Computed values

[PET-OMAD-S (machine-learned potential)] ordered CsGeCl1.5Br1.5 (P-4m2, No. 115), at a pressure of 0.5 GPa: average volume per atom = 30.0 Å³ per atom
[RPBE] ordered Al0.25In0.75Sb (P-43m, No. 215) (remark: doubtful: it includes the strain energy of another functional's geometry): ΔEf = -0.16 eV per atom
[PBE] BaSrZr2O6 (Amm2), started as Amm2: ΔEf = -3.29 eV per atom
[PBE] cubic perovskite CaZrO3 (remark: without LO-TO splitting): maximum zone-center phonon frequency (no LO-TO splitting) = 582 cm⁻¹
[PBE] cubic AlAs, ε_biax = -3% in the (001) plane: crystal density = 3.717 g cm⁻³, ⟨dNN⟩ = 2.456 Å, smallest first-neighbour distance of aluminum = 2.456 Å, d_max from Al to its first coordination shell = 2.456 Å, lattice strain Δd/d0 of the (001) planes = 2.758 %; vs experiment: unstrained AlAs (zincblende, F-43m): density = 3.76 g/cm³
[r2SCAN+rVV10] MoSeTe (P-6m2, No. 187) (remark: doubtful): harmonic mean of the directional hole effective masses = 0.868 m_e
[LDA] MgTiO3 (P4mm) (remark: doubtful): electron band mass = 0.86 m_e
[GFN1-xTB (tight binding)] 6H-SiC (P63mc), +0.5% biaxial strain in the (0001) plane: computed band gap = 2.29 eV; vs experiment: unstrained SiC (α (mainly 6H), P63mc): band gap = 2.86 eV (298 K)
[PBE] Ag6InSn (P4/mmm, No. 123), ε_biax = +1% in the (100) plane: energy difference ΔE with respect to the unstrained lattice = 0.447 meV/atom, direction-averaged in-plane stress σip (positive for tension) = 0.341 GPa
[PBE] ScInO3 (R32) (remark: doubtful: it includes the strain energy of another functional's geometry): ΔEf = -2.50 eV per atom
[PBE] CuHgSBr (Pmma, No. 51): unit cell dimension a = 10.13 Å, b-axis lattice constant = 4.133 Å, length of lattice vector c = 9.635 Å, crystal density = 6.194 g cm⁻³, ⟨dNN⟩ = 2.410 Å, smallest first-neighbour distance of copper = 2.278 Å; vs experiment: a = 10.009, b = 4.138, c = 9.184 Å (diffraction, on the paper's own axes); CuHgSBr (orthorhombic): density = 6.58 g/cm³ (295 K, calculated from X-ray cell)
[PET-OMAD-S+D3(BJ) (machine-learned potential)] orthorhombic SiS2, at a pressure of 8 GPa (remark: doubtful: it relaxed to a cell whose proportions differ from the given one's by over 8%): average volume per atom = 17.6 Å³ per atom; vs experiment: SiS2 (Ibam) at ambient pressure: volume = 24.96 Å³/atom (diffraction)
[SevenNet-l3i5 (machine-learned potential)] rhombohedral LaOF (R-3m, No. 166): average volume per atom = 16.2 Å³ per atom; vs experiment: volume = 15.96 Å³/atom (diffraction)
[mBJ] MgZn3S3Se (R3m), +0.5% uniaxial strain along [1-100]: harmonic mean of the directional hole effective masses = 0.564 m_e
[rVV10] SbBN2 (C2/m, No. 12), ε_biax = +2.4% in the (100) plane (remark: doubtful: the gap is so narrow that the bands may be inverted): harmonic mean of the directional hole effective masses = 0.615 m_e
[SevenNet-l3i5 (machine-learned potential)] orthorhombic MgSiN2 (Pna21, No. 33): average volume per atom = 10.9 Å³ per atom
[PBE] rock-salt HfN (Fm-3m, No. 225): ΔEf = -1.68 eV per atom; vs experiment: formation enthalpy = -373.6 kJ/mol (298 K, Kubaschewski thermochemical tables)
[PBE] InAlO3 (R3c, No. 161): computed lowest direct band-gap energy E_dir = 2.279 eV
[PBEsol] NbCoSi (P-62m, No. 189): crystal density = 7.604 g cm⁻³, ⟨dNN⟩ = 2.423 Å, unit cell dimension a = 6.134 Å, length of lattice vector c = 3.618 Å, average of the 15 shortest interatomic distances from the Nb site = 2.842 Å
[LAK] HgMnTe2 (Pmmm, No. 47): magnetic moment per atom = 0.00 μ_B/atom
[PET-OMat-S (machine-learned potential)] Na2NiO6 (R-3) (remark: doubtful: it relaxed to a cell whose proportions differ from the given one's by over 8%): average volume per atom = 11.8 Å³ per atom
[PBE] ZnCo3C (Pm-3m, No. 221): average volume per atom = 10.3 Å³ per atom
[PBE0@PBE] ordered Ge0.25Si0.75O2 (P3, No. 143): computed band gap = 7.40 eV
[PBEsol] MnTe (P63/mmc, No. 194) (remark: doubtful): length of lattice vector c = 6.240 Å, d_max from Mn to its first coordination shell = 3.120 Å; vs experiment: a = 4.148, c = 6.712 Å (300 K, XRD)